DFT results

According to DFT-PBE, PRuSc (P-62m) has an a-axis length of 6.561 Å, a c-axis length of 3.633 Å, a theoretical density of 6.511 g/cm³, a mean nearest-neighbour distance of 2.534 Å, a shortest P nearest-neighbour distance of 2.419 Å and a first-shell P bond distance (max.) of 2.695 Å.
At the DFT (LDA) level, ordered Ge0.9Si0.1 (I-4m2) (remark: doubtful: the gap is so narrow that the bands may be inverted) shows an effective mass of electrons of 0.11 m₀.
According to DFT-PBE, CrHfN2 (P-6m2) has a formation energy from the elements of -0.76 eV/atom.
According to DFT-PBEsol, ordered In0.5Al0.5BN2 (R3m) (remark: doubtful) has a static relative permittivity of 15.4.
At the DFT (LDA) level, Fe2MnNi3 (P2/m) ((001) plane strained biaxially by -1.5%) shows a magnetic moment per atom of 1.21 μB/atom.
At the vdW-DF-cx level, ClCsFRb (P4mm) shows a Hill shear modulus of 7.25 GPa, a polycrystalline Young's modulus (Hill) of 19.05 GPa, an elastic stiffness constant C11 of 28.99 GPa, an elastic stiffness constant C12 of 15.81 GPa and an elastic stiffness constant C13 of 9.43 GPa.
At the WC level, MoNW (R3m) (1.5 GPa) shows a mean density of states in a window of roughly ±0.2 eV centred on EF of 0.545 states/eV per atom and an average vF of 4.063 10⁵ m/s.
At the DFT (LDA) level, BrI2Tl3 (P4/mmm) shows an effective mass of electrons of 0.26 m₀.
According to DFT-r2SCAN, sodium bismuth disulfide (I41/amd) has a theoretical density of 5.254 g/cm³, a mean nearest-neighbour distance of 2.818 Å, an a-axis length of 5.660 Å, a c-axis length of 11.69 Å and a minimum distance from Bi to any other atom of 2.813 Å.
According to PET-OMat-S (machine-learned potential), Ge2Ni2Pt4Si (Amm2) has a compression modulus of 172 GPa.
According to SCAN, Co5Pd (R32) (under uniaxial strain of -3% in the [1-100] direction, other dimensions fixed) has a theoretical band gap Eg of 0.00 eV.
According to AM05, InN5Sc2Y2 (R3m) ((11-20) plane strained biaxially by -1.5%) has a theoretical band gap Eg of 0.46 eV.
According to MS2, C5GeSi5Sn (R3) ((0001) plane strained biaxially by -2%) has a V/N of 12.1 A^3/atom.
At the PBE+U level, AgFeNbO4 (P4122) shows an a-axis length of 6.591 Å and a c-axis length of 8.543 Å.
At the DFT-PBE level, CuGaSSe (Cc) (+1.5% biaxial strain in the (001) plane) shows a first-shell S bond distance (max.) of 2.355 Å and a strain perpendicular to the (001) plane of -1.723 %.
According to SevenNet-l3i5 (machine-learned potential), Cu2O4Sn (Fd-3m) has a formation energy from the elements of -0.83 eV/atom.
At the DFT-HSE06 level, an ultrathin sheet of boron monophosphide shows a theoretical minimum vertical band gap of 1.383 eV.
At the optB88-vdW level, HfSSi (P4/nmm) shows a V/N of 16.7 A^3/atom. Experimentally, it has a volume of 16.52 Å³/atom (diffraction).
According to rev-vdW-DF2, ordered Mo0.5W0.5Te2 (C2/m) (under uniaxial strain of +3.6% in the [010] direction, other dimensions fixed) has a mean nearest-neighbour distance of 2.732 Å, a shortest W nearest-neighbour distance of 2.731 Å and a first-shell W bond distance (max.) of 2.756 Å.
At the HSE06@PBE level, ordered Sn0.25Ge0.75O2 (Immm) ([010] axis strained uniaxially by -0.8%) shows a theoretical band gap Eg of 3.06 eV.
According to revPBE, Al6GaP7 (R3m) has a formation energy from the elements of -0.62 eV/atom.
At the DFT-PBEsol level, titanium orthosilicate (Cmmm) (under uniaxial strain of +2% in the [001] direction, other dimensions fixed) shows an elastic strain energy of 6.198 meV atom⁻¹ and a uniaxial stress (tension positive) of 10.82 GPa.
At the GLLB-SC level, GeSiC2 (Amm2) shows a theoretical band gap Eg of 3.02 eV.
At the DFT (LDA) level, stishovite (silicon(IV) oxide) shows a V/N of 7.7 A^3/atom. Experiment gives it a volume of 7.75 Å³/atom (diffraction).
According to SevenNet-l3i5 (machine-learned potential), HfZrTiN3 (I4mm) (+2.25% biaxial strain in the (100) plane) has a V/N of 11.6 A^3/atom.
At the DFT-PBEsol level, KO6ScTi2 (Amm2) shows an a-axis length of 7.625 Å, a unit-cell parameter b of 5.410 Å, a c-axis length of 5.673 Å, a theoretical density of 3.913 g/cm³ and a mean nearest-neighbour distance of 1.957 Å.
At the DFT-PBEsol level, MgSn3 (P63/mmc) (remark: without LO-TO splitting) shows a highest optical phonon frequency at Γ of 163 cm^-1.
At the MACE-MPA-0 (machine-learned potential) level, ordered In0.5Ga0.375Al0.125N (Pm) shows a Hill shear modulus of 63.50 GPa and a polycrystalline Young's modulus (Hill) of 162.4 GPa.
According to PET-MAD-S 1.6 (machine-learned potential), HgN2Si (P3m1) has a V/N of 12.3 A^3/atom.
At the PET-MAD-S 1.6 (machine-learned potential) level, I2KTl (P-3m1) shows a Hill shear modulus of 5.69 GPa, a polycrystalline Young's modulus (Hill) of 14.91 GPa, an elastic stiffness constant C11 of 16.87 GPa, an elastic stiffness constant C12 of 10.54 GPa, an elastic stiffness constant C13 of 10.58 GPa and an elastic stiffness constant C33 of 21.95 GPa.
According to DFT-PBE, B3N2P (Imm2) has a theoretical minimum vertical band gap of 0.782 eV.
At the DFT-PBEsol level, an ultrathin sheet of sodium tetrachlorobismuthate shows an a-axis length of 4.048 Å, a unit-cell parameter b of 7.173 Å, a mean nearest-neighbour distance of 2.712 Å and a thickness d from the bottommost to the topmost atom of 3.080 Å.